DFT results

RuCu₂Al [F4̄3m] / RPBE / V/N: 13.3 Å3/atom
ordered Zn₀.₅Cd₀.₅S₀.₅Se₀.₅ [R3m] / DFT-PBEsol / mass per unit volume: 5.087 g/cm3 / average distance from each atom to its closest neighbor: 2.400 Å / length of lattice vector a: 4.052 Å / lattice constant c: 19.89 Å / mean bond length between the Zn site and its 4 nearest neighbours: 2.429 Å
MgH4As2O8 [P-1] / DFT-PBE (remark: doubtful) / harmonic mean of the directional hole effective masses: 4.243 m0
ZrN [Fm3̄m], using the InN cell parameters / PET-OMat-S (machine-learned potential) / polycrystalline shear modulus in the Voigt-Reuss-Hill approximation: 105.6 GPa / E_Hill: 262.9 GPa / C11: 330.6 GPa / C12: 92.33 GPa / C44: 97.43 GPa / Poisson's ratio (Voigt–Reuss–Hill average): 0.245; vs experiment: unstrained ZrN (Fm-3m): C11 471 GPa (295 K, neutron scattering), C12 88 GPa (295 K, neutron scattering), Poisson's ratio 0.25; unstrained ZrN (cubic rocksalt, Fm-3m): shear modulus 157 GPa; unstrained ZrN (fcc, Fm-3m): Young's modulus 510 GPa; unstrained ZrN (rock salt, Fm-3m): C44 138 GPa
PbGe₄Se₃Te₂ [R3m], (0001) biaxial strain, ε = +2.4% / DFT (LDA) / calculated bandgap energy: 0.29 eV
V₂Ag₄GaSi [R3̄m], using the Mn₂Ag₄GaSi cell parameters / DFT (LDA) / density of states within about 0.2 eV of the Fermi energy: 0.991 states/eV per atom / DOS spin polarization near E_F: 67.57 % / largest single-site spin moment (m_max): 2.329 μB
In₂NP [P3̄m1] / DFT (LDA) / density of states within about 0.2 eV of the Fermi energy: 0.379 states/eV per atom / average band velocity magnitude at E_F: 7.166 10⁵ m/s
ordered Hf₀.₆Ti₀.₄N [C2/m], (100) biaxial strain, ε = -0.75% / DFT-PBE / density of states within about 0.2 eV of the Fermi energy: 0.392 states/eV per atom / strain energy per atom: 1.833 meV atom⁻¹ / mean biaxial stress (tension positive): -3.628 GPa
CsRbSc2Se4 [C2/m], -0.5% uniaxial strain along [001] / DFT (LDA) (remark: doubtful) / conduction-band effective mass: 0.62 m0
Hf₃Si₃N₈ [R3] / HSE06@PBE / calculated direct gap E_g,dir: 4.092 eV
Pt₃HgO₆ [Cmmm] / DFT-PBEsol / calculated bandgap energy: 0.18 eV
Co₄AgCu₃ [I4/mmm], +0.8% [001] uniaxial strain / EAM (force field) / strain energy per atom: 0.151 meV atom⁻¹ / uniaxial stress (+ tensile, − compressive): 0.500 GPa
CoF₃ [R3̄c], [112̄0]–[0001] shear strain: +1.8% / DFT-PBEsol / net magnetization: 0.51 μ_B/atom
fcc Ni / PW91 (remark: doubtful) / net magnetization: 0.60 μ_B/atom; vs experiment: saturation moment per atom 0.6 μB (bulk)
SrV₄O₁₁ [R3̄m] / PBE+U / largest single-site spin moment (m_max): 0.000 μB
BiSbSeTe₂, 2D sheet, in-plane uniaxial ε = +1.5%, ⊥ shortest lattice translation / DFT-PBEsol / conduction-band effective mass: 0.09 m0
Eu₂Co₁₅Ga₂ [R3̄m] / PBE+U / V/N: 13.4 Å3/atom
LiHNb₂O₆ [R3] / PET-OMAD-S (machine-learned potential) / V/N: 9.6 Å3/atom
NbP [Fm-3m] / DFT (LDA) / density of states within about 0.2 eV of the Fermi energy: 0.727 states/eV per atom / average band velocity magnitude at E_F: 6.743 10⁵ m/s
Mo3Ru5 [Pmm2] / DFT-PBE / V/N: 14.5 Å3/atom
NdFeAgSi3 [P-6m2] / PET-OMat-S (machine-learned potential) / polycrystalline shear modulus in the Voigt-Reuss-Hill approximation: 30.94 GPa / E_Hill: 83.89 GPa / C11: 114.4 GPa / C12: 88.73 GPa / C13: 58.70 GPa / C33: 256.6 GPa
ordered Ta₀.₃₇₅Nb₀.₆₂₅N [Pm] / PET-OMAD-S (machine-learned potential) (remark: without LO-TO splitting) / highest Γ-point phonon frequency: 662 cm-1
Sr₂RhO₄ [I4/mmm] / DFT-PBE / net magnetization: 0.11 μ_B/atom
Zn₂In₂O₅ [P6₃/mmc], (0001) biaxial strain, ε = +3% / MACE-MPA-0 (machine-learned potential) / strain energy per atom: 19.00 meV atom⁻¹ / mean biaxial stress (tension positive): 7.033 GPa